Simulation summary

KIn3O2F6 in P-3m1 by r²SCAN => field gradient Vzz (K) -2.03 ×10²¹ V/m², field gradient's asymmetry (K) 0.00, quadrupole coupling size (K) 2.96 MHz, highest NQR line (K) 1.48 MHz, field gradient Vzz (In) -19.4 ×10²¹ V/m², field gradient's asymmetry (In) 0.16
Sc3OsC4 in Immm by r²SCAN => volume 11.5 Å³ per atom [lab value: volume 11.51 Å³/atom (293 K, diffraction)]
LaAlGe in I41md by r²SCAN (remark: metallic, and in good metals electrons carry most of the heat) => bulk over shear modulus 1.42, longitudinal sound speed 5.12 km/s, transverse sound speed 3.08 km/s, mean sound speed 3.41 km/s, Debye temperature 354 K, minimum lattice thermal conductivity 0.76 W/(m K) [lab value: Debye temperature 436 K (LaPtSi-type tetragonal, calorimetric, heat capacity)]
Rb2NiMnS4 in Fddd by r2SCAN+rVV10 => formation energy -0.98 eV per atom
Cs2SeBr4Cl2 in I4/mmm by HSE06 => theoretical band gap 2.54 eV
Mg4Ag3Au2 in C2/m by r²SCAN => interband ε2 (3 eV) 4.9, interband ε2 (5 eV) 3.3
Rb2TlMg2Br7 in I4/mmm by r2SCAN+rVV10 => distance to the next valence band 0.00 eV
C13H11N3O in P-1 by r2SCAN+rVV10 => electrons per atom (filled shells, N 2p) 3.6, band centre from the valence band top (filled shells, N 2p) -4.05 eV